First-principles data

Formula & Symmetry & Case & experiment & Method & Remark & top zone-centre optical mode [1/cm] \\
\hline
Ag1 Ba1 La1 S3 & Cmcm, #63 & uniaxial [001] strain of -3% & - & DFT (PBEsol) & without LO-TO splitting & 291 \\
Hf1 N2 O1 Zr1 & I4mm, #107 & - & - & DFT (PBEsol) & without LO-TO splitting & 785 \\
Si2S3O & C2 & +1% biaxial strain in the (010) plane & - & HSE06 hybrid DFT & without LO-TO splitting & 971 \\
HfSnS2Te2 & P3m1 & - & - & r2SCAN+rVV10 & without LO-TO splitting & 330 \\
CaCdO2 & P4/mmm & - & - & DFT (PBEsol) & without LO-TO splitting & 398 \\
N3 Nb1 W1 Zr1 & P$\bar{3}$m1, #164 & - & - & DFT (PBEsol) & without LO-TO splitting & 661 \\
Bi1 Ge1 Se1 Te2 & C2, #5 & under biaxial strain of +1% in the (001) plane, other dimensions fixed & - & r2SCAN+D3(BJ) & without LO-TO splitting & 300 \\
Al1 B2 N3 & Cm, #8 & at a pressure of 2.5 GPa & - & r2SCAN+rVV10 & without LO-TO splitting & 1329 \\
Mg1 O3 V1 & Cmcm, #63 & -3% [001] uniaxial strain, lateral dimensions fixed & - & DFT (PBEsol) & without LO-TO splitting & 998 \\
Br6 In1 K2 Tl3 & C2, #5 & +1.5% (001) biaxial strain & - & r2SCAN meta-GGA & without LO-TO splitting & 124 \\
F3 Li2 Na1 & Immm, #71 & - & - & SevenNet-l3i5 (machine-learned potential) & without LO-TO splitting & 487 \\
C3 In2 N6 & C2/m, #12 & +3% [100] uniaxial strain, lateral dimensions fixed & - & DFT (PBEsol) & without LO-TO splitting & 2079 \\
Mo1 Pt2 & Immm, #71 & -0.8% (100) biaxial strain & - & r2SCAN meta-GGA & without LO-TO splitting & 188 \\
cesium hydrogen difluoride & R$\bar{3}$m, #166 & - & - & vdW-DF & without LO-TO splitting & 1514 \\
C1 Ge1 Sn2 & P6$_3$mc, #186 & -2.4% (10$\bar{1}$0) biaxial strain & - & r2SCAN meta-GGA & without LO-TO splitting & 572 \\
As1 La1 Pd2 Sb1 & Cmcm, #63 & lattice parameters set to LaMn$_2$SbAs values & - & DFT (PBEsol) & without LO-TO splitting & 234 \\
CdI2-type silicon disulfide & P$\bar{3}$m1, #164 & uniaxial [11$\bar{2}$0] strain of -0.5% & unstrained SiS2 (bulk chain structure of edge-sharing tetrahedra, Ibam): highest zone-centre phonon 630 cm⁻¹ (Raman) & BEEF-vdW & without LO-TO splitting & 566 \\
Ag1 Sc4 Sn4 Zn3 & Imm2, #44 & - & - & DFT (PBEsol) & without LO-TO splitting & 232 \\
Cr1 W3 & Pm$\bar{3}$n, #223 & - & - & r2SCAN meta-GGA & without LO-TO splitting & 284 \\
Ga1 Ge1 Ti4 & P$\bar{6}$m2, #187 & - & - & DFT (PBEsol) & without LO-TO splitting & 314 \\
barium zincate & P3$_1$21, #152 & -3% [1$\bar{1}$00] uniaxial strain, lateral dimensions fixed & - & HSE06 hybrid DFT & without LO-TO splitting & 659 \\
Sb2 Se4 Si1 & R$\bar{3}$m, #166 & - & - & r2SCAN+rVV10 & without LO-TO splitting & 260 \\
Hg3 Pb1 Te4 & P$\bar{4}$3m, #215 & - & - & DFT (PBEsol) & without LO-TO splitting & 120 \\
Li3 Na1 S4 Ti1 & P$\bar{4}$3m, #215 & - & - & DFT (PBEsol) & without LO-TO splitting & 498 \\